Computed values

[r2SCAN] Ni2Se (Cmcm), uniaxial strain ∥ [001]: +2%: density of states within about 0.2 eV of the Fermi level = 1.042 states/eV per atom
[PBEsol] Sn9Si7 (P3m1): theoretical band gap = 0.00 eV
[r2SCAN+rVV10] ZrSnSe2Te2 (P-3m1): density = 6.050 g/cm³, mean distance to the nearest neighbour = 2.817 Å, lattice constant a = 3.901 Å, lattice constant c = 12.97 Å, mean distance from the Sn site to its 6 nearest neighbours = 2.739 Å
[SevenNet-l3i5 (machine-learned potential)] ScAl6BAs8 (P3m1): elastic constant C44 = 18.44 GPa, Poisson's ratio (Hill average) = 0.344, longitudinal speed of sound in a polycrystal = 5.136 km/s, transverse speed of sound in a polycrystal = 2.502 km/s, elastic Debye temperature = 294.4 K
[HSE06] V2ZnO (Cmcm), in the Ti2ZnO lattice: theoretical band gap = 0.00 eV
[PET-OMat-S (machine-learned potential)] TiW2NiSi4 (Pm) (remark: doubtful: it relaxed to a cell whose proportions differ from the given one's by over 8%; without LO-TO splitting): highest zone-center phonon = 424 cm⁻¹
[r2SCAN] yttrium monoselenide (Fm-3m), in the YPo lattice: theoretical band gap = 0.00 eV
[HSE06] PdCd (Pm-3m), on the lattice of PdIn: density of states within about 0.2 eV of the Fermi level = 0.352 states/eV per atom
[PET-OMat-S (machine-learned potential)] NiRh2Ti3 (P-3m1) (remark: without LO-TO splitting): highest zone-center phonon = 226 cm⁻¹
[MGGAC] SrHfP2O8 (P-3): electron effective mass = 0.74 electron masses
[BLYP] 4H-germanium (P63/mmc), sheared by +4.5% between the [0001] and [11-20] axes (remark: without LO-TO splitting): highest zone-center phonon = 256 cm⁻¹; vs experiment: Ge (Fd-3m): highest zone-centre phonon 300 cm⁻¹ (at room temperature, by Raman spectroscopy, on intrinsic Ge)
[PBEsol] Cu6In2SnSb (Pmm2): formation energy = 0.06 eV per atom